CoAgCu in No. 44, at p = 9 GPa by DFT (PBEsol) → lattice constant a 2.589 Å, lattice constant b 3.535 Å, lattice constant c 8.044 Å, density 10.39 g/cm³, mean distance to the nearest neighbour 2.525 Å, shortest distance from Cu to its first shell of neighbours 2.492 Å
WAs2 in P63/mmc by DFT (PBE) (remark: without LO-TO splitting) → top optical phonon 321 cm-1
TiRu2Ag in No. 123 by optB86b-vdW (remark: doubtful: it includes the strain energy of another functional's geometry) → energy of formation 0.02 eV/atom
Ge2As2Te5 in P-3m1 by rev-vdW-DF2 → computed band gap 0.31 eV
ordered Ge0.5Sn0.5Se in No. 99 by rev-vdW-DF2 (remark: doubtful: the gap is so narrow that the bands may be crossed or inverted) → computed band gap 0.04 eV
Li2ZrMoO4 in No. 187 by DFT (PBE) → density of states within about 0.2 eV of the Fermi level 0.640 states/eV per atom
Bi4O4TeSe in No. 65 by MACE-MPA-0 (machine-learned potential) (remark: without LO-TO splitting) → top optical phonon 455 cm-1
marcasite-type OsSb2, +2% [100] uniaxial strain by PET-OMat-S (machine-learned potential) → energy relative to the unstrained cell 4.894 meV/atom, uniaxial stress, positive in tension 3.578 GPa
SiO2 in No. 5, (001) biaxial strain, ε = +0.75% by HSE06@PBE → computed band gap 7.42 eV; vs measured: unstrained SiO2 (phase not stated): band gap 9.0 eV (indirect)
HfWTi2Si4 in No. 6 by PET-OMat-S (machine-learned potential) → energy of formation -0.58 eV/atom
TiCl2, 2D form by DFT (PBE) → mean distance to the nearest neighbour 2.483 Å, height between the outermost atoms 3.212 Å, lattice constant a 3.280 Å, mean distance from the Cl site to its 3 nearest neighbours 2.483 Å
Ti3C2F in No. 115 by PET-OMat-S (machine-learned potential) → lowest optical phonon at the zone centre (negative if imaginary) 94.48 cm⁻¹
LaB12Si in No. 123 by revTPSS → density of states within about 0.4 eV of the Fermi level 0.138 states/eV per atom
RuMo2Al in No. 225, lattice parameters set to RuCo2Al values by DFT (PBEsol) → mean distance to the nearest neighbour 2.500 Å, mean distance from the Mo site to its 8 nearest neighbours 2.500 Å
ordered Ta0.5Nb0.5N in No. 8 by DFT (PBE) → density of states within about 0.4 eV of the Fermi level 0.090 states/eV per atom, energy relative to the Imm2 order with 58% unlike pairs -1.071 meV/atom
Ag3Ni3Sn2 in No. 187 by DFT (PBEsol) → density of states within about 0.2 eV of the Fermi level 0.596 states/eV per atom
ordered Sn0.25Ge0.75O2 in No. 65, under uniaxial strain of -4.5% in the [001] direction, other dimensions fixed by r²SCAN+D3(BJ) → computed band gap 2.77 eV
WTe2, 2D form by DFT (PBE) → lattice constant a 3.492 Å, lattice constant b 6.310 Å, mean distance to the nearest neighbour 2.756 Å, height between the outermost atoms 4.181 Å
LiInO2 in No. 141, (001) plane strained biaxially by -3.6%, remaining dimensions unchanged by PET-MAD-S 1.6 (machine-learned potential) → energy relative to the unstrained cell 36.02 meV/atom, mean in-plane stress, positive in tension -16.49 GPa
GaSbSeTe2 in No. 160 by PBE+D3(BJ) (remark: without LO-TO splitting) → top optical phonon 185 cm-1
ordered Mg0.5Cd0.5S in No. 156, at p = 8 GPa by HSE06 hybrid DFT → computed band gap 3.55 eV
Y3Sc4N7 in No. 12, C2/m ordering, 48% unlike pairs by PET-OMAD-S (machine-learned potential) → bulk modulus 176 GPa
CoS in No. 194, at p = 7.5 GPa by DFT (PBEsol) → computed band gap 0.00 eV
AgBr in F-43m by PBE+D3 → elastic constant C11 31.54 GPa, elastic constant C12 31.57 GPa, elastic constant C44 1.69 GPa
AlAs by r2SCAN meta-GGA → volume 22.9 Å³/atom; vs measured: volume 22.67 Å³/atom (diffraction)
MoS2, sheet, -0.8% uniaxial strain in its plane, at right angles to a shortest lattice vector by DFT (PBEsol) → computed band gap 1.85 eV
GaBN2 in No. 25, lattice parameters set to AlBN2 values by r2SCAN meta-GGA → mean electron mass 0.50 m_e
perovskite SrFeO3, ferromagnetically ordered by DFT (PBEsol) → net moment 0.69 μB/atom; vs measured: SrFeO3 (Pm-3m): saturation moment per atom 0.7 μB (in a saturating field, 4 K, pulsed-field magnetization along [111])
Ge2SiN4 in No. 11, +3% [001] uniaxial strain by DFT (PBE) → uniaxial stress, positive in tension 7.110 GPa
ScAlN2 in P3m1 by DFT (PBEsol) (remark: doubtful) → hole mass (harmonic mean over directions) 7.843 m_e
vacancy-ordered double perovskite Cs2SnI6, +2% [111] uniaxial strain by DFT (PBE) → lattice constant a 12.10 Å, density 4.303 g/cm³, mean distance to the nearest neighbour 3.208 Å, shortest distance from Sn to its first shell of neighbours 2.912 Å, longest distance from Sn to its first shell of neighbours 2.912 Å, mean transverse strain -0.412 %; vs measured: unstrained Cs2SnI6 (Fm-3m): a = 11.534 Å (10 K, time-of-flight neutron powder diffraction)
CSi3 in No. 51 by PET-OMAD-S (machine-learned potential) → volume 15.4 Å³/atom